crystal, space group, case, theory, remark, result, experiment
ordered TiSi0.75Ge0.25, Fmmm, "neutral vacancy on the Ge sublattice (V_Ge), 32-atom cell, from the pure elements", PBE, -, formation energy 1.8 eV, -
CuPt-ordered GaAlAs2, R3m, "Te substituting for As (next to 1 Al and 3 Ga), 1 in 14", PBE, doubtful, substitution energy 1.0 eV, -
AlB2N2P, Imm2, "(100) surface, 7.7 Å film", PBEsol, -, mean distance to the nearest neighbour 1.546 Å; distance between the film's outermost nuclei 8.855 Å; shortest distance between two atoms 1.327 Å, -
cubic aluminium trifluoride, -, "neutral vacancy on the F sublattice (V_F), 32-atom cell", BLYP+D3(BJ), -, net spin moment of the cell 1 μB; largest spin moment on one atom 0.306 μB, -
1T-tantalum disulphide, -, "2D sheet, 1 layer", PBE+D3(BJ), -, mean distance to the nearest neighbour 2.471 Å; height between the outermost atoms 3.083 Å; lattice constant a 3.344 Å, -
GaAlP2, P3m1, "(11-20) surface, 5.8 Å film", PW91, doubtful: it includes the strain energy of another functional's geometry, surface energy 0.8 J/m², -
Si6Sn5Ge, P31m, -, PBE0, doubtful: it includes the strain energy of another functional's geometry, energy of mixing from SiGe and SiSn in the P-6m2 structure 10.78 meV/atom, -
scheelite-type PbWO4, I41/a, -, WC, -, computed band gap 3.1 eV, band gap = 4.7 eV (thermoluminescence and photocurrent)
spinel cadmium indium oxide, Fd-3m, -, PBE, -, density 6.638 g/cm³; mean distance to the nearest neighbour 2.219 Å; lattice constant a 9.332 Å; mean distance from Cd to its 4 nearest neighbours 2.234 Å, "density = 6.92 g/cm³ (spinel, powder), a = 9.167 Å (spinel)"
LaNi2B2C, I4/mmm, "(100) surface, 5.7 Å film", r²SCAN+rVV10, -, density of states within about 0.2 eV of the Fermi level 0.511 states/eV per atom, -
AsBa8Bi2P, Amm2, -, MACE-MPA-0 (machine-learned potential), -, volume 42 Å³ per atom, -
ordered ZnSe0.75S0.25, P-43m, -, RPBE, -, energy of mixing from ZnS and ZnSe in the F-43m structure 7.202 meV/atom, -
BaPSe3, P2_1/c, "(010) facet, 4.1 Å film", PBE, -, mean distance to the nearest neighbour 2.442 Å; distance between the film's outermost nuclei 3.452 Å; shortest distance between two atoms 2.207 Å, -
Sc2AlN3, P-3m1, -, PET-OMat-S (machine-learned potential), -, volume 10 Å³ per atom, -
rutile titanium(IV) oxide, -, "(100) facet, 4.6 Å film", HSEsol, -, electron affinity 4.3 eV, "TiO2 (rutile, P42/mnm): electron affinity = 4 eV (single crystal, derived from Au barrier height, assuming effective mass 9 m0, Au Schottky barrier)"
ordered GaP0.5As0.5, Cm, "S incorporated on the P sublattice (S_P) (site 2 of 2), 12.5% S", PBE, -, lattice constant a 13.25 Å; lattice constant b 3.992 Å; lattice constant c 6.923 Å; mean distance from the doped site to its 4 nearest neighbours 2.495 Å; change in volume per atom 1.344 %, -
RbF, Fm-3m, "(001) surface, 13.7 Å film", PBE, -, electron affinity 0.7 eV, -
B20 MnSi, P213, "(001) surface, 6.7 Å film", PBEsol, -, work function 4.4 eV, -
Al2GaIn3N6, Cm, -, MACE-MPA-0 (machine-learned potential), -, shear modulus (Hill average) 70.94 GPa; Young's modulus (Hill average) 181.2 GPa; Poisson's ratio (Hill average) 0.277; Vickers hardness (empirical estimate) 10.71 GPa; longitudinal speed of sound in a polycrystal 6.326 km/s; transverse speed of sound in a polycrystal 3.512 km/s, -
Cu4KS3, P4/mmm, "neutral vacancy on the K sublattice (V_K), 32-atom cell", PBEsol, -, density of states within about 0.4 eV of the Fermi level 0.557 states/eV per atom, -
Cu3O12Sn4Sr, Im-3, "Ag incorporated on the Cu sublattice (Ag_Cu), 1 in 6", PBE, -, lattice constant a 7.838 Å; change in volume per atom 1.385 %, -
AsCuSiZr, P4/nmm, "(100) facet, 7.3 Å film", r2SCAN, -, density of states within about 0.2 eV of the Fermi level 0.480 states/eV per atom, -
Al2GaInSb4, Cm, "(010) facet, 8.8 Å film", HSE06, -, ionization energy 5.1 eV, -
BiSbSnTe4, R3m, "2D sheet, 2 layers", PBE, doubtful, ionization energy 4.8 eV, -
O2PbZn, P2_1/m, "(010) facet, 9.2 Å film", HSE06+D3(BJ), "doubtful: the cells may differ in a second way, such as a distortion that only some of them made, so their differences needn't come from the stated change", ionization energy 6.0 eV, -
AlAsGaSb, R3m, "neutral interstitial As (As_i), 28-atom cell, from the pure elements", PBE, -, formation energy 2.3 eV, -
orthorhombic chromium monoboride, -, "(001) facet, 4.3 Å film", PBEsol, -, mean distance to the nearest neighbour 1.923 Å; distance between the film's outermost nuclei 2.897 Å; shortest distance between two atoms 1.745 Å, -
In4S2SeTe, Cm, -, PET-OMAD-S+D3(BJ) (machine-learned potential), without LO-TO splitting, highest zone-center phonon 290 cm⁻¹, -
monoclinic AlGaO3, C2/m, -, PET-OMAD-S+D3(BJ) (machine-learned potential), -, energy of mixing from Al2O3 and Ga2O3 in the C2/m structure -16.07 meV/atom, -
BrCl5K2W, I4mm, -, PBEsol, doubtful: it includes the strain energy of another functional's geometry, energy of mixing from K2WCl6 and K2WBr6 in the Fm-3m structure 3.157 meV/atom, -
C2TaZr, P4/mmm, -, PBEsol, doubtful: it includes the strain energy of another functional's geometry, formation energy -0.8 eV per atom, -
C2NbTi, R-3m, "(11-20) facet, 9.3 Å film", r2SCAN, -, mean distance to the nearest neighbour 2.118 Å; distance between the film's outermost nuclei 7.743 Å; shortest distance between two atoms 2.036 Å, -